rhombohedral NaIn$_{4}$I$_{5}$ in R-3m, No. 166, (0001)-plane biaxial strain: +1.2% by PET-OMat-S (machine-learned potential) -> mean atomic volume 42.4 Å³ per atom
monoclinic KSbI$_{4}$ in C2/m, No. 12, +1.5% biaxial strain in (100), no Poisson relaxation by HSE06+D3 -> theoretical minimum direct band gap 2.193 eV, strain-induced change in total energy 1.451 meV per atom, average in-plane stress (σ$_{xx}$ + σ$_{yy}$)/2 (tensile > 0) 0.361 GPa
orthorhombic AuIn in Pnma, No. 62, +2.4% uniaxial strain parallel to [100] by r2SCAN+SOC -> density of states within about 0.2 eV of the Fermi energy 0.308 states/eV per atom, uniaxial stress (tension positive) 0.620 GPa
cubic LiAu$_{2}$F$_{4}$ in Fd-3m, No. 227 by PBEsol -> mean atomic volume 14.0 Å³ per atom
CdGe4Se5 in I4/mmm by HSE12s -> mean atomic volume 22.3 Å³ per atom
tetragonal BaCu$_{2}$P$_{2}$ in P4/nmm, No. 129 by r²SCAN -> mean atomic volume 18.3 Å³ per atom
Ti2RuSi2 in P4/mbm by PET-OMAD-S (machine-learned potential) -> mean atomic volume 14.2 Å³ per atom
Fe3PtNi2 in P3m1, on the lattice of Ru3PtNi2 by PBEsol -> density of states within about 0.2 eV of the Fermi energy 1.387 states/eV per atom, spin polarisation near the Fermi level -73.40 %, largest atomic spin magnetic moment 2.762 μ_B, μ$_{orb}$ of the most magnetic element 0.080 μ_B
CsAlSe2 in C2/c, on the lattice of CsGaSe2 by HSE06 -> theoretical minimum direct band gap 3.763 eV, hole effective mass (harmonic mean over directions) 1.478 m_0
Sc2Te3 in Fddd by LDA (remark: doubtful: it includes the strain energy of another functional's geometry) -> formation energy -1.26 eV per atom
monoclinic MgZnSiO$_{4}$ in Cm, No. 8 by r2SCAN+rVV10 (remark: doubtful: it includes the strain energy of another functional's geometry) -> formation energy -2.49 eV per atom
Au4CdHgBr8 in Amm2 by HSE06 -> onset energy of strong light absorption (abs. coeff. 10/μm) 4.182 eV, reflectance at 589 nm 13.65 %, RI at 589 nm 2.172, absorption index k at 589 nm 0.000, RI at 193 nm 1.954, absorption index k at 193 nm 1.278
trigonal FeI$_{3}$ in P-31m, No. 162 by PBEsol+SOC -> largest atomic spin magnetic moment 3.456 μ_B, maximum absolute site-resolved orbital moment m$_{orb}$ 0.150 μ_B
Sr2Nb2O7 in Cmc21, -4.5% biaxial strain in the (001) plane, other dimensions held by PBEsol (remark: doubtful) -> hole effective mass (harmonic mean over directions) 2.172 m_0
orthorhombic Zn$_{2}$HgSSe$_{2}$ in Cmc2$_{1}$, No. 36 by r2SCAN50 -> theoretical bandgap energy 4.32 eV
trigonal KTlZn$_{2}$P$_{2}$ in P-3m1, No. 164 by PBEsol -> elastic tensor component C$_{13}$ 17.19 GPa, elastic tensor component C$_{33}$ 52.35 GPa, elastic tensor component C$_{44}$ 19.19 GPa, Poisson's ratio (Voigt–Reuss–Hill average) 0.240, polycrystalline longitudinal elastic wave velocity v$_{l}$ 3.979 km/s, polycrystalline transverse sound velocity 2.326 km/s
CeAu6Si2 in P4/mmm, no. 123 by r²SCAN -> formation energy -0.35 eV per atom
rhombohedral RuNi$_{3}$Cu$_{3}$Al in R3m, No. 160 by PBEsol -> mean atomic volume 11.5 Å³ per atom
Cd4MgHgBe2Te8 in Imm2, +2.4% shear strain between [001] and [010] by HSE06 -> theoretical minimum direct band gap 1.682 eV, hole effective mass (harmonic mean over directions) 0.279 m_0, strain-induced change in total energy 1.397 meV per atom, shear component of the stress tensor 0.593 GPa
triclinic NiTa$_{2}$Cl$_{12}$ in P-1, No. 2, -3.6% uniaxial strain parallel to [100] by HSE06 -> largest atomic spin magnetic moment 1.695 μ_B
tetragonal CeLuK$_{2}$F$_{8}$ in P4/mmm, No. 123 by PBEsol+SOC -> largest atomic spin magnetic moment 0.911 μ_B, maximum absolute site-resolved orbital moment m$_{orb}$ 1.013 μ_B
tetragonal NiRh$_{3}$Co$_{4}$ in P4mm, No. 99 by GAM -> net spin moment 1.32 μ_B/atom
tetragonal Sr$_{2}$SH$_{2}$ in I4/mmm, No. 139 by PBEsol -> bulk modulus K 47 GPa
inverse Heusler Ti2FeGa in F-43m by rVV10 -> theoretical bandgap energy 0.00 eV
cubic Mg$_{2}$RuH$_{6}$ in Fm-3m, No. 225, at 6 gigapascals by PBEsol+DMFT -> largest persistent d-electron local moment in the paramagnet 0.024 μ_B, maximum instantaneous local moment of a d shell 1.192 μ_B
rhombohedral Sb$_{2}$S$_{3}$ in R-3c, No. 167 by r²SCAN -> unit-cell edge length a 7.554 angstrom, unit cell dimension c 17.08 angstrom, ρ 4.011 g cm⁻³, average nearest-neighbor distance 2.561 angstrom; vs measured: Sb2S3 (stibnite, Pnma): density = 4.5 g/cm³ (specific gravity)
cubic CrIn in Fd-3m, No. 227 by r2SCAN+rVV10 -> net spin moment 0.00 μ_B/atom
cubic ZrRu$_{7}$ in Fm-3m, No. 225 by PBEsol -> density of states within about 0.2 eV of the Fermi energy 0.976 states/eV per atom, modulus of rigidity (Hill average) 152.2 GPa, E$_{Hill}$ 389.4 GPa, elastic tensor component C$_{11}$ 427.1 GPa, elastic tensor component C$_{12}$ 227.8 GPa, elastic tensor component C$_{44}$ 202.1 GPa
α-Ga$_{2}$O$_{3}$ in R-3c, No. 167 by HSE06 -> effective mass of electrons 0.26 m_0; vs measured: Ga2O3 (alpha (corundum, rhombohedral), R-3c): electron mass = 0.316 m_e (film, along c, infrared ellipsometry)
tetragonal Ag$_{2}$CuPbSe$_{4}$ in I-4, No. 82 by optB88-vdW -> density of states within about 0.2 eV of the Fermi energy 0.570 states/eV per atom
tetragonal La$_{2}$NP in P4/nmm, No. 129 by HSE06 -> theoretical minimum direct band gap 0.428 eV
MgZrIrIn in F-43m by HSEsol -> theoretical minimum direct band gap 1.902 eV, hole effective mass (harmonic mean over directions) 0.515 m_0